r2SCAN meta-GGA predicts that Pb$_{4}$STe$_{3}$ in C2/m, monoclinic (uniaxial strain ε = +0.75% along [010]) has a longest Pb bond length in the first coordination shell of 3.271 Å and an average strain perpendicular to the loading direction of -0.236 %.
DD-r²SCANH predicts that Li$_{3}$Cs$_{2}$H$_{5}$ in C2/m, monoclinic has a calculated E$_{g}$ of 5.1 eV.
HSE06 hybrid DFT gives Mo$_{5}$TiSb$_{2}$ in P$\bar{4}$m2, tetragonal (remark: without LO-TO splitting) an ω$_{max}$(Γ) of 286 cm⁻¹.
r²SCAN+D3(BJ) predicts that CTe$_{2}$ in Pa$\bar{3}$, cubic (under 6 GPa pressure) has an atomic volume of 26 A^3/atom.
PET-MAD-S 1.6 (machine-learned potential) gives Sn7C in P-43m (+1.5% shear strain between [001] and [110]) (remark: without LO-TO splitting) an ω$_{max}$(Γ) of 448 cm⁻¹.
HSE06 hybrid DFT predicts that NiIr$_{2}$ in P$\bar{3}$m1, trigonal has a net magnetic moment μ of 0.3 μ_B/atom.
HSE06 hybrid DFT predicts that Ga$_{5}$Zr$_{3}$ in Pmmm, orthorhombic has a bulk modulus of 108 GPa.
When AlScO3 (Pnma) is measured, the volume is 9.30 Å³/atom (283 K, diffraction). DFT-LDA predicts that AlScO$_{3}$ in Pm$\bar{3}$m, cubic has an atomic volume of 9 A^3/atom.
Experimentally, AuCs (Pm-3m) has a volume of 38.60 Å³/atom (293 K, diffraction). LC-ωPBE predicts that AuCs in Fm$\bar{3}$m, cubic has an atomic volume of 51 A^3/atom.
r2SCAN meta-GGA predicts that SnHfO$_{4}$ in C2/c, monoclinic (biaxially strained by +0.75% in the (100) plane) (remark: without LO-TO splitting) has an ω$_{max}$(Γ) of 728 cm⁻¹.
HSE06 hybrid DFT predicts that Mg$_{7}$Ca in P$\bar{6}$m2, hexagonal (remark: doubtful: it includes the strain energy of another functional's geometry) has a formation enthalpy of 0.0 eV atom⁻¹.
GGA-PBEsol predicts that AlAgSiSe$_{4}$ in I$\bar{4}$, tetragonal (uniaxial strain ε = +1% along [001]) (remark: without LO-TO splitting) has an ω$_{max}$(Γ) of 415 cm⁻¹.
r²SCANh predicts that Al$_{2}$BaSiSe$_{6}$ in P1, triclinic (biaxially strained by +1.2% in the (010) plane) has a calculated min. direct gap of 3.621 eV.
GGA-PBEsol gives NbRb$_{3}$O$_{4}$ in I4/mmm, tetragonal (remark: without LO-TO splitting) an ω$_{max}$(Γ) of 766 cm⁻¹.
GGA-PBEsol gives Sr2HfS4 in Pbam (-0.5% uniaxial strain along [010]) an atomic volume of 24 A^3/atom.
GGA-PBEsol gives ZrHf$_{3}$C$_{4}$ in Pmmm, orthorhombic a formation enthalpy of -1.0 eV atom⁻¹.